DFT results

We ran RPBE on ZrVMoSi₆ (P2, no. 3) (+0.8% biaxial strain in the (001) plane) and found that its computed electronic band gap is 0.0 eV. We ran WC on Ti₃CuAl₂ (P2/m, no. 10) (+6.75% shear strain between [001] and [010]) and found that its computed electronic band gap is 0.0 eV. When Pd₂Si (Pnnm, no. 58) (at 5 GPa) is calculated with r2SCAN+rVV10, the computed electronic band gap is 0.0 eV. In the lab, Pd2Si (P-62m) at ambient pressure shows a band gap of 0 eV (a metal, no gap). When B₂NSb (P6̄m2, no. 187) is calculated with HSE06, the computed electronic band gap is 0.0 eV. We ran PBE0@PBE on Ag₂AlBZrO₆ (R3m, no. 160) (on the lattice of K2AlBZrO6) and found that its computed electronic band gap is 3.2 eV. We ran GFN1-xTB (tight binding) on ordered W₀.₅Mo₀.₅S₂ (P6̄m2, no. 187) (remark: doubtful: it relaxed to a cell whose proportions differ from the given one's by over 8%) and found that its computed electronic band gap is 0.9 eV. In the lab, W0.5Mo0.5S2 (alloy, P63/mmc) shows a band gap of 1.4 eV (photoluminescence at ambient conditions). We ran HSE06@PBE on Sn₃S₄Se₂ (P3m1, no. 156) and found that its computed electronic band gap is 1.4 eV. We ran PBE0@PBE on a two-dimensional crystal of Bi₃SbSe₆ (+1% uniaxial strain in its plane, at right angles to a shortest lattice vector) and found that its computed electronic band gap is 1.7 eV. We ran HSE06 on ordered Hf₀.₅Ti₀.₅O₂ (I4̄m2, no. 119) (-1% biaxial strain in the (001) plane) and found that its computed electronic band gap is 3.9 eV. Measurements on Hf0.5Ti0.5O2 (orthorhombic, Pbcn) find an optical gap of 3.42 eV (nanostructure, nanocrystalline sputtered film, allowed indirect transition, optical transmission). When In3AlO6 (R3) is calculated with HSE06, the computed electronic band gap is 3.1 eV. We ran LDA on ordered WS₀.₂₅Se₁.₇₅ (P3m1, no. 156) (+3.6% uniaxial strain along [1-100]) and found that its computed electronic band gap is 0.6 eV. When ordered Nb₀.₅Ta₀.₅Al₅ (P312, no. 149) is calculated with r2SCAN, the computed electronic band gap is 0.0 eV. We ran LDA on AlBNAs (P6̄m2, no. 187) (on the lattice of AlBNP) and found that its computed electronic band gap is 0.0 eV. When TiSi₃O₈ (C2/m, no. 12) is calculated with PBEsol, the computed electronic band gap is 1.7 eV. We ran PBEsol on Ti₂RuFeO₆ (R3, no. 146) (-1.5% uniaxial strain along [11-20]) and found that its computed electronic band gap is 0.6 eV. We ran PBE+D3(BJ) on Ca₂SiO₄ (P2₁/c, no. 14) (-4.5% uniaxial strain along [100], other dimensions held) and found that its computed electronic band gap is 5.2 eV. We ran PW91 on BaCaZr₂O₆ (Imm2, no. 44) (-2.25% uniaxial strain along [100]) and found that its computed electronic band gap is 3.7 eV. We ran PBE on Ba2ZrTiO6 (Amm2) (+2% biaxial strain in the (100) plane) and found that its computed electronic band gap is 3.0 eV. In experiments on unstrained Ba2ZrTiO6 (alloy, Pm-3m), the band gap is 3.3 eV (diffuse reflectance). We ran PBE on AlB₄N₅ (R3m, no. 160) (-1% biaxial strain in the (10-10) plane) and found that its computed electronic band gap is 2.7 eV. We ran HSE06@PBE on PbSnO₂ (P4mm, no. 99) (-2% uniaxial strain along [001]) and found that its computed electronic band gap is 1.1 eV. We ran GLLB-SC on Ga4Al2SbPAs4 (C2) (+2% biaxial strain in the (001) plane) and found that its computed electronic band gap is 1.0 eV. We ran HSE06@PBE on perovskite KMgF₃ and found that its computed electronic band gap is 9.5 eV. We ran PBE0@PBE on ordered Mg₀.₇₅Cd₀.₂₅S (P4̄3m, no. 215) (-4.5% biaxial strain in the (111) plane) and found that its computed electronic band gap is 4.3 eV. We ran PBE0@PBE on ordered Ge₁.₅Si₁.₅N₄ (R3, no. 146) and found that its computed electronic band gap is 5.1 eV. When LaYH₂O₄ (Pm, no. 6) is calculated with GW (G₀W₀@PBE), the computed electronic band gap is 5.6 eV. We ran r2SCAN+rVV10 on AgCuAl (P3m1) and found that its computed electronic band gap is 0.0 eV. We ran LDA on h-BN (P63/mmc) (-0.8% uniaxial strain along [11-20]) and found that its computed electronic band gap is 3.4 eV. As measured, unstrained BN (hexagonal, P63/mmc) has a band gap of 5.95 eV. We ran PBE on FePt₆Si (P4/mmm, no. 123) and found that its computed electronic band gap is 0.0 eV. We ran PBEsol on ordered Ge₀.₇₅Si₀.₂₅ (P3m1, no. 156) (+1.2% uniaxial strain along [11-20]) and found that its computed electronic band gap is 0.0 eV. We ran GW (G₀W₀@PBE) on Y₂AlBN₄ (Pm, no. 6) and found that its computed electronic band gap is 1.0 eV. We ran GW (G₀W₀@PBEsol) on ordered AlP₀.₅As₀.₅ (R3m, no. 160) (+3% biaxial strain in the (0001) plane, other dimensions held) and found that its computed electronic band gap is 2.0 eV. When fluorite-type CuAl₂ is calculated with PW91, the computed electronic band gap is 0.0 eV. Experimentally, CuAl2 (CuAl2 type, I4/mcm) has a band gap of 0 eV (a metal, no gap).